Computed values

BeGa₂O₄ in P2₁/m (compare: mixture) was studied in PBEsol, where its V_PBEsol equals 11.27 Å³/atom and its E_form at the PBEsol level equals -2.126 eV atom⁻¹.
Within PBEsol, Dy₆MgSc₂HfS₁₄ in P2/m (compare: mixture) (remark: 4f levels left out) is found to have a V_PBEsol of 20.42 Å³/atom and an E_form at the PBEsol level of -2.003 eV atom⁻¹.
InGa4N5 in I-4 (compare: mixture) was studied in PBEsol, where its V_PBEsol equals 12.10 Å³/atom and its E_form at the PBEsol level equals -0.445 eV atom⁻¹.
Within PBEsol, BeGa₂GeN₄ in P-42m (compare: mixture) is found to have a V_PBEsol of 10.28 Å³/atom and an E_form at the PBEsol level of -0.632 eV atom⁻¹.
Within PBEsol, NaSrMg in P3m1 (compare: mixture) is found to have a V_PBEsol of 34.95 Å³/atom and an E_form at the PBEsol level of -0.026 eV atom⁻¹.
Within PBEsol, Ni5O4S in P63/mmc (compare: mixture) is found to have a V_PBEsol of 9.44 Å³/atom, an E_form at the PBEsol level of -0.538 eV atom⁻¹ and a maximum atomic moment m_max at the PBEsol level of 1.29 Bohr magnetons.
ordered NiIn₀.₅Ga₀.₅ in Pmm2 (compare: mixture) was studied in PBEsol, where its V_PBEsol equals 15.36 Å³/atom and its E_form at the PBEsol level equals -0.278 eV atom⁻¹.
Within PBEsol, Sc₂TcCu in Fm-3m (compare: elements) is found to have a V_PBEsol of 16.27 Å³/atom and an E_form at the PBEsol level of -0.230 eV atom⁻¹.
CaY₃O₂N₂ in P4/mmm (compare: mixture) was studied in PBEsol, where its V_PBEsol equals 13.86 Å³/atom and its E_form at the PBEsol level equals -2.452 eV atom⁻¹.
V₂SnC MAX phase (compare: mixture) was studied in PBEsol, where its V_PBEsol equals 13.17 Å³/atom, its E_form at the PBEsol level equals -0.423 eV atom⁻¹ and its maximum atomic moment m_max at the PBEsol level equals 0.00 Bohr magnetons.
NiMoN2 in P63/mmc (compare: mixture) was studied in PBEsol, where its V_PBEsol equals 9.05 Å³/atom, its E_form at the PBEsol level equals -0.283 eV atom⁻¹ and its maximum atomic moment m_max at the PBEsol level equals 0.22 Bohr magnetons.
Ba2SrC6F5 in P-6m2 (compare: mixture) was studied in PBEsol, where its V_PBEsol equals 13.00 Å³/atom and its E_form at the PBEsol level equals -2.099 eV atom⁻¹.
CoScTe in F-43m (compare: mixture) was studied in PBEsol, where its V_PBEsol equals 17.75 Å³/atom and its E_form at the PBEsol level equals -0.858 eV atom⁻¹.
GaBi in P4/nmm (compare: elements) was studied in PBEsol, where its V_PBEsol equals 26.41 Å³/atom and its E_form at the PBEsol level equals 0.049 eV atom⁻¹.
Within PBEsol, LaNiC in P4₂/mmc (compare: mixture) is found to have a V_PBEsol of 16.79 Å³/atom and an E_form at the PBEsol level of -0.268 eV atom⁻¹.
AlAsO4 in I41md (compare: structure) was studied in PBEsol, where its V_PBEsol equals 9.06 Å³/atom and its E_form at the PBEsol level equals -2.041 eV atom⁻¹. Experiment gives AlAsO4 (P3121) a volume of 13.61 Å³/atom (173 K, diffraction) and a formation enthalpy of -1431.1 kJ/mol (298.15 K).